Zr3InB4 (zirconium indium boride) in Pmmm, #47 was studied in DFT (LDA), where its energy of formation equals -0.83 eV/atom.

Within hybrid DFT (HSE06), Ga4PBiSb2 in Pmm2, #25 is found to have an energy of formation of -0.22 eV/atom.

Within DFT (PBEsol), InGaB2N4 in Amm2 is found to have a lowest optical phonon at the zone centre (negative if imaginary) of 119.1 cm⁻¹, a mean electronic relative permittivity of 6.417 and a long-wavelength refractive index (mean over directions) of 2.533.

Within BEEF-vdW, Ag2ZnSiS2Se2 in Fmm2, #42 is found to have a volume of 23.6 Å³/atom.

Within evGW@r²SCAN, Ba2H3Br in P-3m1, #164 ([11-20], [1-100] shear strain component = +3%) is found to have a computed band gap of 4.59 eV.

OsRuFe2P8 (osmium ruthenium iron phosphide) in C2/m, #12 was studied in WC (remark: doubtful), where its hole mass (harmonic mean over directions) equals 0.639 m_e.

Within hybrid DFT (HSE06), nickel gallium sulfide in C2/m, #12 is found to have a computed band gap of 1.79 eV. Experimentally, NiGa2S4 (trigonal layered, P-3m1) has an optical gap of 1.5 eV (single crystal, reflectance with Kramers-Kronig analysis).

Within DFT (PBEsol), Sr2BiO2 (strontium bismuth oxide) in I4/mmm, #139 (remark: without LO-TO splitting) is found to have a top optical phonon of 388 cm-1.

hafnium tungstate in P-3m1, #164 (-0.8% (0001) biaxial strain) was studied in r²SCAN+D3(BJ)-ATM+SOC, where its energy relative to the unstrained cell equals 0.804 meV/atom and its mean in-plane stress, positive in tension equals -0.999 GPa.

Ga2NP in R3m, #160 (-3% (0001) biaxial strain) was studied in DFT (r2SCAN), where its lowest optical phonon at the zone centre (negative if imaginary) equals 69.31 cm⁻¹.

the Rh-Sn compound Rh5Sn3 in Cmmm, #65 was studied in DFT (PBEsol), where its density of states within about 0.2 eV of the Fermi level equals 0.552 states/eV per atom, its shear modulus (Hill average) equals 83.99 GPa, its Young's modulus (Hill average) equals 220.9 GPa, its Poisson's ratio (Hill average) equals 0.315, its longitudinal speed of sound in a polycrystal equals 5.205 km/s and its transverse speed of sound in a polycrystal equals 2.705 km/s.

WTlOBr4 in C2/m (+1.6% biaxial strain in the (100) plane, other dimensions held) was studied in rVV10 (remark: doubtful: two programs disagree under rVV10), where its energy relative to the unstrained cell equals 6.080 meV/atom.

Within DFT (PBEsol), Ga4AlP4Sb in Imm2, #44 ((001)-plane biaxial strain: -3%, cell clamped out of plane) is found to have a computed smallest direct gap of 0.483 eV.

Within MS-B86bl, ScKTe2 in P-421m is found to have a computed band gap of 1.06 eV.

Within N12, CdV4GaC2 (cadmium vanadium gallium carbide) in P-6m2, #187 is found to have an energy of formation of -0.49 eV/atom.

Within M05, CsSrInI6 in P312 is found to have a computed smallest direct gap of 3.672 eV.

Within rVV10, MoWSe2Te2 in P-6m2 (remark: doubtful) is found to have a hole mass (harmonic mean over directions) of 0.997 m_e.

ScPb2TaO6 (scandium lead tantalum oxide) in Amm2, #38 was studied in SCAN (remark: doubtful: it includes the strain energy of another functional's geometry), where its energy of formation equals -2.62 eV/atom.

Within DFT (PBEsol), HfZrNb2Si2 (hafnium zirconium niobium silicide) in I4mm, #107 is found to have a lowest optical phonon at the zone centre (negative if imaginary) of 113.9 cm⁻¹.

Within rev-vdW-DF2, LiBaSb in P-6m2 is found to have an elastic Debye temperature of 223.7 K.

MgCdSi2As4 in I-4, #82 (+2.4% [110] uniaxial strain, lateral dimensions fixed) was studied in DFT (PBEsol) (remark: without LO-TO splitting), where its top optical phonon equals 378 cm-1.

Within revPBE0+SOC, CaLa2ZrO6 (calcium lanthanum zirconium oxide) in R3, #146 is found to have a computed band gap of 6.83 eV.

Within PET-MAD-S 1.6 (machine-learned potential), CuNb2Sb3 (copper niobium antimonide) in P-4m2, #115 (-0.75% uniaxial deformation along [001]) is found to have a lowest optical phonon at the zone centre (negative if imaginary) of 88.69 cm⁻¹.

Within hybrid DFT (HSE06), Mg3MoN4 (magnesium molybdenum nitride) in Pmn2_1, #31 is found to have an energy of formation of -0.84 eV/atom.

BaCaOS in P6_3mc, #186 was studied in PBEsol+U+D4, where its static permittivity equals 9.8.

Within PET-OMat-S (machine-learned potential), the Ti-Nb-Pd compound Ti3NbPd2 in P4/mmm, #123 is found to have a shear modulus (Hill average) of 37.16 GPa, a Young's modulus (Hill average) of 102.6 GPa, an elastic constant C11 of 171.1 GPa, an elastic constant C12 of 149.7 GPa, an elastic constant C13 of 111.7 GPa and an elastic constant C33 of 206.0 GPa.

Within DFT (PBEsol), YAlPAs in P3m1 is found to have a mean electronic relative permittivity of 9.393 and a long-wavelength refractive index (mean over directions) of 3.065.

Sb2O2Te in I4/mmm was studied in r²SCAN+D3(BJ)-ATM, where its energy of formation equals -0.80 eV/atom.

the Mn-Fe-Pd compound Mn2FePd in Pmm2, #25 (at 4 GPa) was studied in DFT (PBEsol) (remark: doubtful), where its density of states within about 0.2 eV of the Fermi level equals 1.068 states/eV per atom, its mean Fermi velocity equals 2.624 10⁵ m/s, its spin polarisation near the Fermi level equals 14.72 % and its largest spin moment on one atom equals 2.109 μB.

Within r²SCAN+rVV10, magnetite (iron(II,III) oxide) is found to have a volume of 10.7 Å³/atom. In experiments on Fe3O4 (Fd-3m), the volume is 10.50 Å³/atom (diffraction).

PbFe2I6 (lead iron iodide) in C2/m, #12 (lattice fixed to that of PbMn2I6) was studied in rVV10, where its lowest optical phonon at the zone centre (negative if imaginary) equals 24.58 cm⁻¹.

Within DFT (r2SCAN), Mg2HgGe in Fm-3m is found to have a computed band gap of 0.00 eV.